Simulation summary

With DFT (r2SCAN), we obtain for CrPt3 (P63/mmc) (moments alternating up-down-up-down) a total magnetic moment per atom of 0.00 Bohr magnetons per atom. Measurements on Cr0.25Pt0.75 (Pm-3m) find a saturation moment per atom of 0.63 μB (spontaneous magnetization).
With DFT-PBEsol, we obtain for CrMoN2 (P4/mmm) (under 3 GPa) a total magnetic moment per atom of 0.46 Bohr magnetons per atom.
Calculations on CoAgCu3 (R3m) with vdW-DF-C09 yield a total magnetic moment per atom of 0.31 Bohr magnetons per atom.
With r2SCAN+rVV10, we obtain for MnAl2TiO6 (R3) (ε_biax = +0.5% in the (0001) plane) (remark: not the ground state) a total magnetic moment per atom of 0.50 Bohr magnetons per atom.
Calculations on Y2TiFe3Ge4 (C222) with DFT (r2SCAN) yield a total magnetic moment per atom of 0.66 Bohr magnetons per atom.
With PBEsol+SOC, we obtain for TiCo3CuAl (Amm2) (remark: doubtful: the result may owe much to the strain of another method's geometry) a total magnetic moment per atom of 0.49 Bohr magnetons per atom.
With LAK, we obtain for CsVAs2O7 (C2) (ε_biax = +1.5% in the (010) plane) a total magnetic moment per atom of 0.18 Bohr magnetons per atom.
With DFT-PBEsol, we obtain for wurtzite MnTe (P63mc) (remark: not the ground state) a total magnetic moment per atom of 2.46 Bohr magnetons per atom.
Calculations on MgVF5 (C2/c) with DFT (LDA) yield a total magnetic moment per atom of 0.29 Bohr magnetons per atom.
Calculations on RhFeNi2O6 (R3) (100% unlike-species pairs, R3 ordering) with hybrid DFT (HSE06) (remark: doubtful: the run may have ended in a false, metastable or unconverged electronic or spin state) yield a total magnetic moment per atom of 0.30 Bohr magnetons per atom.
Calculations on VClBr3 (Pmn21) (at 1.5 GPa) with rev-vdW-DF2 yield a total magnetic moment per atom of 0.20 Bohr magnetons per atom.
Calculations on cubic RbMnCl3 with PBEsol+SOC yield a total magnetic moment per atom of 0.00 Bohr magnetons per atom.
Calculations on FePt6Pd (Pmm2) with DFT (r2SCAN) yield a total magnetic moment per atom of 0.63 Bohr magnetons per atom.
With TM, we obtain for cubic perovskite TlNiF3 (remark: not the ground state) a total magnetic moment per atom of 0.40 Bohr magnetons per atom. In the lab, TlNiF3 (6H, P63/mmc) shows a saturation moment per atom of 0.084 μB (77 K).
Calculations on epsilon-Fe3N (magnetic ordering: 90° spiral) with WC yield a total magnetic moment per atom of 0.00 Bohr magnetons per atom. In experiments on Fe3N (ε, P6322), the saturation moment per atom is 1.49 μB (298 K).
Calculations on MgFe2B2 (I4/mmm) with LDA (VWN) (remark: not the ground state) yield a total magnetic moment per atom of 0.42 Bohr magnetons per atom.
Calculations on Co3Pd2Ge3 (P3m1) with DFT (LDA) yield a total magnetic moment per atom of 0.22 Bohr magnetons per atom.
With DFT (LDA), we obtain for MnPt4Cd3 (Pmmm) a total magnetic moment per atom of 0.57 Bohr magnetons per atom.
Calculations on Mn2Co4AlSi (R-3m) with DFT-PBEsol yield a total magnetic moment per atom of 1.12 Bohr magnetons per atom.
With BEEF-vdW, we obtain for L12-ordered Fe3Pt (magnetic configuration: parallel) a total magnetic moment per atom of 2.15 Bohr magnetons per atom. When Fe0.75Pt0.25 (Pm-3m) is measured, the saturation moment per atom is 2.15 μB.
With hybrid DFT (HSE06), we obtain for CrRh2Te4 (C2/m) a total magnetic moment per atom of 0.58 Bohr magnetons per atom.
Calculations on NbRuCoTi (F-43m) with AM05+SOC (remark: not the ground state) yield a total magnetic moment per atom of 0.38 Bohr magnetons per atom.
With DFT (LDA), we obtain for β-O (ε_biax = +1% in the (0001) plane) a total magnetic moment per atom of 1.00 Bohr magnetons per atom.
With PBEsol+SOC, we obtain for Mn3Sn (P63/mmc) (under 6 GPa) a total magnetic moment per atom of 1.20 Bohr magnetons per atom.